First-principles data

| Formula | Space group | System | Method | Remark | Result | experiment |
|---|---|---|---|---|---|---|
| monoclinic SnCdO3 | C2/m | (001) plane strained biaxially by +2%, remaining dimensions unchanged | DFT-LDA | - | mean in-plane stress σ∥ (positive = tensile) 5.641 GPa | - |
| In3GaSe4 | Cm | - | HSE06@PBE | - | computed Eg^dir 0.873 eV | - |
| Li2ZnSnS4 | I-4 | - | vdW-DF-cx | - | formation energy -1.1 eV atom⁻¹ | - |
| rhombohedral AlBNAs | R3m | - | PET-OMat-S (machine-learned potential) | - | volume per atom 13 Å^3/atom | - |
| marcasite-type FeSe2 | Pnnm | - | PET-MAD-S 1.6 (machine-learned potential) | - | shear modulus (VRH average) 90.79 GPa; E_VRH 216.3 GPa; Poisson's ratio (Hill) 0.191; isotropic aggregate VP 5.765 km s⁻¹; aggregate shear-wave velocity VS 3.562 km s⁻¹; Debye temperature (elastic) 459.1 K | Debye temperature = 366 K (calorimetric) |
| rhombohedral SnZn2GeO6 | R3 | (10-10) biaxial strain, ε = +1.5% | DFT (PBEsol) | - | volume per atom 11 Å^3/atom | - |
| orthorhombic In3Ag12Au | Pmmm | - | DFT (PBEsol) | - | formation energy -0.1 eV atom⁻¹ | - |
| orthorhombic PtIrW5Nb | Pmm2 | - | DFT (PBE) | - | D(E) averaged from about 0.2 eV below to about 0.2 eV above EF 1.058 states/eV per atom | - |
| trigonal In2PAs | P3m1 | P3m1 configuration, 33% heteroatomic pairs | PBEsol+D3 | - | computed bandgap 0.0 eV | - |
| orthorhombic AlB3N4 | Pmm2 | external pressure of 4.5 GPa | HSE06@PBE | - | computed Eg^dir 4.337 eV | - |
| monoclinic B8N7P | Pm | - | PET-MAD-S 1.6 (machine-learned potential) | without LO-TO splitting | ω_max(Γ) 1194 1/cm | - |
| trigonal ZnCdMg2O4 | P3m1 | - | HSE06@PBE | - | computed bandgap 2.4 eV | - |
| orthorhombic FeSeS | Pmn21 | (100) biaxial strain, ε = -2.4% | PET-OMAD-S (machine-learned potential) | - | E(ε) − E(0) 17.22 meV atom⁻¹; mean in-plane stress σ∥ (positive = tensile) -8.457 GPa | - |
| rhombohedral AlGaO3 | R32 | - | DFT (PBE) | doubtful: it includes the strain energy of another functional's geometry | formation energy -2.4 eV atom⁻¹ | - |
| trigonal Zr2S3Se | P3m1 | - | HSE06@PBE | - | computed bandgap 1.3 eV | - |
| hexagonal SnGe | P63mc | (11-20) plane strained biaxially by +2.4%, remaining dimensions unchanged | GFN1-xTB (tight binding) | - | E(ε) − E(0) 14.49 meV atom⁻¹; mean in-plane stress σ∥ (positive = tensile) 3.242 GPa | - |
| rhombohedral ScLaO3 | R-3c | external pressure of 4 GPa | DFT (PBEsol) | - | volume per atom 13 Å^3/atom | ScLaO3 (Pnma) at ambient pressure: volume = 13.31 Å³/atom (diffraction) |
| monoclinic Al2Te3 | Cc | - | AM05 | - | volume per atom 32 Å^3/atom | - |
| orthorhombic Sn2ZrPb3O9 | Pmm2 | - | DFT (PBE) | - | formation energy -1.8 eV atom⁻¹ | - |
| tetragonal Hg4CdSe5 | I-4m2 | - | MACE-MPA-0+D3(BJ) (machine-learned potential) | - | formation energy -0.3 eV atom⁻¹ | - |
| ilmenite-type MnCoO3 | - | (0001) biaxial strain, ε = +1.6% | RPBE | not the ground state | net spin moment 1.2 μB per atom | unstrained MnCoO3 (ilmenite, R-3): saturation moment per atom = 0.144 μB (extrapolated to 0 K and infinite field) |
| tetragonal Pb2CuZr | P4/nmm | - | EAM (force field) | doubtful: it relaxed to a cell whose proportions differ from the given one's by over 8% | volume per atom 25 Å^3/atom | - |
| HfTi3O8 | C2/m | +2.25% shear strain between [100] and [010] | DFT (PBEsol) | - | mean NN distance 1.955 Å; shortest Ti–neighbor distance in the first coordination shell 1.930 Å; longest Ti–neighbour distance in the first coordination sphere 2.013 Å | - |
| rhombohedral Al2AsSb | R3m | (0001) biaxial strain, ε = +1.6% | DFT (PBE) | - | lattice parameter a 4.298 Å; unit cell dimension c 20.61 Å; ρ_calc 3.787 g/cm3; mean NN distance 2.557 Å; shortest Al–neighbor distance in the first coordination shell 2.490 Å; longest Al–neighbour distance in the first coordination sphere 2.692 Å | - |
| PbZrS2Se2 | - | isolated sheet | WC | - | D(E) averaged from about 0.2 eV below to about 0.2 eV above EF 0.230 states/eV per atom | - |
| tetragonal PdSe | P42/m | - | RPBE | - | computed bandgap 0.0 eV | band gap = 0.2 eV (B34, polycrystal, thermal gap, n-type) |
| rhombohedral AlGaN2 | R3m | (0001) biaxial strain, ε = +1% | DFT-LDA | - | volume per atom 11 Å^3/atom | - |
| cubic PbCsCl3 | - | - | DFT (PBE) | without LO-TO splitting | ω_max(Γ) 110 1/cm | - |
| orthorhombic ZnCdO2 | Pmc21 | (010) biaxial strain, ε = +0.75% | DFT (PBEsol) | - | longest Cd–neighbour distance in the first coordination sphere 2.221 Å; ε⊥ (normal to the (010) plane) -0.965 % | - |
| tetragonal Ca3H2I4 | I4/mmm | - | DFT (PBE) | - | volume per atom 40 Å^3/atom | - |
| orthorhombic BiPO4 | Pbcn | - | DFT (PBE) | - | volume per atom 13 Å^3/atom | BiPO4 (P21/m): volume = 13.44 Å³/atom (diffraction) |
| trigonal Cu3MgS2Se2 | P3m1 | - | SCAN | doubtful: it includes the strain energy of another functional's geometry | formation energy -0.4 eV atom⁻¹ | - |